DFT results

## HfOsP (P-62m)
PBEsol results
formation energy: -0.95 eV atom⁻¹

## CdO5SiSn (C2/c)
MACE-MPA-0 (machine-learned potential) results
formation energy: -2.10 eV atom⁻¹

## HgPbS3Sn (P3m1)
HSE06 results
remark: doubtful: it includes the strain energy of another functional's geometry
formation energy: -0.28 eV atom⁻¹

## ScPdP (F-43m)
r2SCAN results
electron band mass: 0.98 m₀

## ordered Rb0.5Na0.5TaO3 (Fm-3m)
PBEsol results
polycrystalline Poisson's ratio ν (Hill average): 0.245
polycrystalline longitudinal elastic wave velocity vl: 7.084 km s⁻¹
aggregate shear-wave velocity VS: 4.117 km s⁻¹
ΘD (elastic): 582.8 K

## AlIn3N2PSb (Cm)
SCAN+rVV10 results
remark: doubtful: it includes the strain energy of another functional's geometry
formation energy: -0.09 eV atom⁻¹

## WC-type SZr, under biaxial strain of +2% in the (10-10) plane
r2SCAN results
volume: 18.3 Å³ per atom
measured: unstrained SZr (P4/nmm): volume 19.88 Å³/atom (diffraction)

## CHfSTa (P-6m2)
PET-MAD-S 1.6 (machine-learned potential) results
formation energy: -1.21 eV atom⁻¹

## BeMgS4Zn2 (P-42m)
r2SCAN results
lattice parameter a: 5.361 Å
lattice parameter c: 5.261 Å
density ρ: 3.211 g cm⁻³
mean NN distance: 2.232 Å
shortest S–X distance (X in the first shell): 2.153 Å
maximum distance from S to its first-shell neighbors: 2.409 Å

## HfS4Se2Sn2 (Cm), biaxially strained by +2.4% in the (001) plane, cell otherwise fixed
rVV10 results
calculated Eg (direct): 0.413 eV

## Au2InLaO4 (P-3m1)
HSE06 results
density ρ: 8.596 g cm⁻³
mean NN distance: 2.090 Å
lattice parameter a: 3.623 Å
lattice parameter c: 12.09 Å
⟨d⟩ from the Au site to its 2 NNs: 2.015 Å

## CSi3 (P2/m)
optB86b-vdW results
near-Fermi-level density of states (DOS, window half-width ≈ 0.2 eV): 0.189 states/eV per atom

## CoGeV (P63/mmc), under biaxial strain of -1.6% in the (0001) plane
PBEsol results
calculated band-gap energy: 0.00 eV

## Na5LiCl3Br3 (P1)
r2SCAN+rVV10 results
remark: doubtful
hole effective mass mh* harmonically averaged over directions: 2.377 m₀

## Cs2F6NaZn (Fm-3m)
AM05 results
calculated band-gap energy: 0.00 eV

## AlCaPt2Sr (Imm2)
PET-MAD-S 1.6 (machine-learned potential) results
bulk modulus B0: 67 GPa

## ordered Ga0.2Al0.8P (I-4)
PET-MAD-S 1.6 (machine-learned potential) results
volume: 20.5 Å³ per atom

## LiPd7 (Fm-3m)
MACE-MPA-0 (machine-learned potential) results
minimum optical phonon frequency ω_min at the Γ point (imaginary modes negative): 75.20 cm⁻¹

## SrTl2P2 (P63/mmc)
r2SCAN results
isotropic shear modulus μ (Hill approximation): 29.44 GPa
isotropic Young's modulus in the Voigt–Reuss–Hill (VRH) scheme: 73.02 GPa
elastic stiffness constant C11: 89.38 GPa
elastic stiffness constant C12: 24.06 GPa
elastic stiffness constant C13: 26.10 GPa
elastic stiffness constant C33: 89.87 GPa

## AgNi5 (Cmmm)
HSE06 results
remark: doubtful: the cell isn't fully relaxed
volume: 13.1 Å³ per atom

## Cd3Se2Te (P3m1)
rVV10 results
remark: doubtful: it includes the strain energy of another functional's geometry
formation energy: -0.48 eV atom⁻¹

## O4SiSr2 (I4/mmm)
SevenNet-l3i5 (machine-learned potential) results
bulk modulus B0: 130 GPa

## Fe5W3 (P4/mmm)
r2SCAN-L results
volume: 13.1 Å³ per atom

## AgAuSe4 (P2/c)
r2SCAN results
isotropic shear modulus μ (Hill approximation): 18.08 GPa
isotropic Young's modulus in the Voigt–Reuss–Hill (VRH) scheme: 46.77 GPa
polycrystalline Poisson's ratio ν (Hill average): 0.293
polycrystalline longitudinal elastic wave velocity vl: 2.933 km s⁻¹
aggregate shear-wave velocity VS: 1.586 km s⁻¹